{"compound": "PdCoNi₂", "space_group": "P-6m2", "method": "GGA-PBEsol", "V/N [Å3/atom]": 11.6}
{"compound": "CdHgSe2", "space_group": "P3m1", "system": "+1.2% uniaxial strain along [1-100]", "method": "GGA-PBE", "V/N [Å3/atom]": 30.5}
{"compound": "hcp Ta", "method": "GGA-PBEsol", "electronic DOS in a window of about ±0.2 eV centered on the Fermi energy [states/eV per atom]": 1.242, "average Fermi velocity [10⁵ m/s]": 4.998}
{"compound": "ordered Hf₀.₄Zr₀.₂Ti₀.₄N", "space_group": "Cm", "method": "PET-OMat-S (machine-learned potential)", "V/N [Å3/atom]": 11.0}
{"compound": "Cu2InAlS4", "space_group": "I-4", "system": "+2% biaxial strain in the (001) plane, other dimensions held", "method": "PET-OMat-S (machine-learned potential)", "strain energy [meV/atom]": 7.396, "mean in-plane normal stress in the tension-positive convention [GPa]": 2.802}
{"compound": "TiVO₄", "space_group": "P2₁/c", "method": "revTPSS", "remark": "doubtful: it includes the strain energy of another functional's geometry", "heat of formation [eV per atom]": -2.62}
{"compound": "ordered W₀.₅Mo₀.₅Te₂", "space_group": "P-6m2", "system": "-1% biaxial strain in the (0001) plane", "method": "rev-vdW-DF2", "strain energy [meV/atom]": 2.470, "mean in-plane normal stress in the tension-positive convention [GPa]": -1.549}
{"compound": "α-quartz SiO₂", "space_group": "P3₂21", "system": "-0.75% biaxial strain in the (11-20) plane", "method": "Tersoff (force field)", "strain energy [meV/atom]": 0.544, "mean in-plane normal stress in the tension-positive convention [GPa]": -0.879}
{"compound": "Ca₂SnTeO₆", "space_group": "C2/m", "system": "+1.5% biaxial strain in the (001) plane", "method": "HSE06@PBE", "calculated direct band gap [eV]": 2.845}
{"compound": "Cs₂PbZnBr₆", "space_group": "Pmm2", "method": "SevenNet-l3i5 (machine-learned potential)", "heat of formation [eV per atom]": -1.35}
{"compound": "ordered AlSb₀.₂₅As₀.₇₅", "space_group": "P-43m", "method": "PBEsol+D3(BJ)", "average electron effective mass [mₑ]": 0.16}
{"compound": "K₅AuO₂I₂", "space_group": "Pbam", "system": "at 2 GPa", "method": "GGA-PBEsol", "remark": "doubtful: the result may have an error that comes from the set-up or the analysis", "directional harmonic mean hole mass ⟨1/mh*⟩⁻¹ [mₑ]": 4.316}
{"compound": "Ag₂MnSnS₄", "space_group": "I-42m", "system": "-2% biaxial strain in the (001) plane", "method": "GGA-PBEsol", "(001) out-of-plane strain [%]": 2.845}
{"compound": "Zn2Cd4SeTe5", "space_group": "Pmm2", "system": "+2.4% biaxial strain in the (010) plane, other dimensions held", "method": "r²SCAN", "directional harmonic mean hole mass ⟨1/mh*⟩⁻¹ [mₑ]": 0.212, "mean in-plane normal stress in the tension-positive convention [GPa]": 2.249}
{"compound": "t-ZrO₂", "system": "+2% uniaxial strain along [001]", "method": "rigid-ion Morse (force field)", "remark": "doubtful", "V/N [Å3/atom]": 11.2, "observed": "unstrained ZrO2 (P42/nmc): volume 11.16 Å³/atom (diffraction)"}
{"compound": "WSSe", "system": "freestanding sheet, -0.75% biaxial strain in its plane", "method": "CHGNet 0.3.0 (machine-learned potential)", "strain energy [meV/atom]": 1.654, "average in-plane stress σ2D (+ tensile, − compressive) [N/m]": -0.986}
{"compound": "ordered Sn₀.₅Si₀.₅O₂", "space_group": "C2/m", "system": "-2% biaxial strain in the (100) plane", "method": "GGA-PBEsol", "a-axis length [Å]": 12.15, "cell length b [Å]": 5.689, "unit-cell edge length c [Å]": 7.969, "D_calc [g/cm³]": 3.124, "mean nearest-neighbour (NN) spacing [Å]": 1.694, "min. Sn–1NN distance [Å]": 1.914}
{"compound": "Nb₄C₃N", "space_group": "Fmm2", "method": "r²SCAN", "V/N [Å3/atom]": 11.4}
{"compound": "hexagonal close-packed Ti", "system": "+1% biaxial strain in the (0001) plane", "method": "r²SCAN", "electronic DOS in a window of about ±0.2 eV centered on the Fermi energy [states/eV per atom]": 0.909, "average Fermi velocity [10⁵ m/s]": 3.172, "strain energy [meV/atom]": 2.327, "mean in-plane normal stress in the tension-positive convention [GPa]": 2.125}
{"compound": "ordered PbHf₀.₅Ti₀.₅O₃", "space_group": "P4mm", "system": "-0.5% uniaxial strain along [001]", "method": "GGA-PBEsol", "a-axis length [Å]": 5.637, "unit-cell edge length c [Å]": 4.167, "D_calc [g/cm³]": 9.238, "mean nearest-neighbour (NN) spacing [Å]": 2.046, "min. Hf–1NN distance [Å]": 1.987, "d_max from Hf to its first coordination shell [Å]": 2.180}
{"compound": "Cu₂O", "space_group": "Pn-3m", "system": "+2.4% biaxial strain in the (001) plane, other dimensions held", "method": "PBEsol+D3(BJ)", "calculated band-gap energy [eV]": 0.41, "observed": "unstrained Cu2O (Pn-3m): band gap 2.1 eV (direct)"}
{"compound": "FeCo₂MoO₆", "space_group": "R3", "method": "PBE+U", "magnetic moment [μB/atom]": 0.40}
{"compound": "cubic Ag2O", "space_group": "Pn-3m", "method": "GGA-PBE", "remark": "without LO-TO splitting", "highest phonon wavenumber at q = 0 (without LO–TO splitting) [cm-1]": 514, "observed": "highest zone-centre phonon 540 cm⁻¹ (powder, 300 K, far-infrared absorption)"}
{"compound": "ZrSiO₄", "space_group": "P2", "method": "BLYP", "V/N [Å3/atom]": 19.7, "observed": "ZrSiO4 (I41/amd): volume 10.90 Å³/atom (diffraction)"}